GGA-PBEsol predicts that Sc2ZnGeO6 in R-3 (remark: doubtful) has a hole effective mass mh* harmonically averaged over directions of 3.543 m_0. r²SCAN predicts that VCu2Pd in I4/mmm has a formation energy per atom of -0.08 eV per atom. rVV10 predicts that Cl3F in Cmc21 has an atomic volume of 23.3 A^3/atom. PET-MAD-S 1.6 (machine-learned potential) predicts that MgCdIn4O8 in F-43m (remark: without LO-TO splitting) has a highest Γ-point phonon frequency of 621 1/cm. MS0 predicts that TaP2 in Immm has an atomic volume of 16.0 A^3/atom. GGA-PBEsol predicts that ordered CuS0.8Te0.2 in R3m (remark: without LO-TO splitting) has a highest Γ-point phonon frequency of 354 1/cm. r²SCAN+rVV10 predicts that ScTiCo4 in F-43m has a density of states within about 0.2 eV of the Fermi energy of 1.032 states/eV per atom. HISS gives Zn3CdAl2P2N8 in P1 an atomic volume of 10.6 A^3/atom. r²SCAN predicts that Cu4SSeTe2 in P3m1 (+2% equibiaxial strain in (10-10)) has a lattice constant c of 13.71 angstrom, a density of 5.936 g/cc, an avg. NN distance rNN of 2.376 angstrom, a distance from selenium to the closest atom in its first coordination shell of 2.325 angstrom, a longest center-to-vertex distance in the Se coordination polyhedron of 2.398 angstrom and an ε⊥ (normal to the (10-10) plane) of -2.970 %. HISS predicts that Ge2Pb5C in Pmm2 (remark: doubtful: it relaxed to a cell whose proportions differ from the given one's by over 8%) has a bulk modulus B0 of 38 GPa. GGA-PBEsol predicts that Ti4Si3GeTe4 in I-42m has a density of states within about 0.4 eV of the Fermi energy of 0.337 states/eV per atom, a Voigt–Reuss–Hill shear modulus of 58.78 GPa, a VRH-averaged elastic modulus E of 141.0 GPa, a maximum phonon frequency at Γ (simulation cell) of 369.4 1/cm, an energy of mixing ΔE_mix (reference states: TiGeTe and TiSiTe, both in space group P4/nmm) of 4.455 meV/atom and a Voigt-Reuss-Hill Poisson ratio ν_VRH of 0.200. r²SCAN-L gives AlB2-type MgB2 an atomic volume of 9.4 A^3/atom. In experiments on MgB2 (P6/mmm), the volume is 9.68 Å³/atom (diffraction). GGA-PBEsol predicts that CaLaPdAg in F-43m (remark: without LO-TO splitting) has a highest Γ-point phonon frequency of 176 1/cm. GGA-PBEsol predicts that Sr2IrZn in Amm2 has a frequency of the lowest Γ-point optical mode (negative values denote imaginary frequencies) of 74.87 1/cm, an electron-phonon interaction constant lambda of 0.216 and an electronic mean free path ℓ at room temperature of 10.18 nm. LDA gives AlB2N2P in I-4m2 (remark: without LO-TO splitting) a highest Γ-point phonon frequency of 966 1/cm. LDA predicts that Pb4SSe2Te in P4/mmm (+1% equibiaxial strain in (001)) has an atomic volume of 28.2 A^3/atom.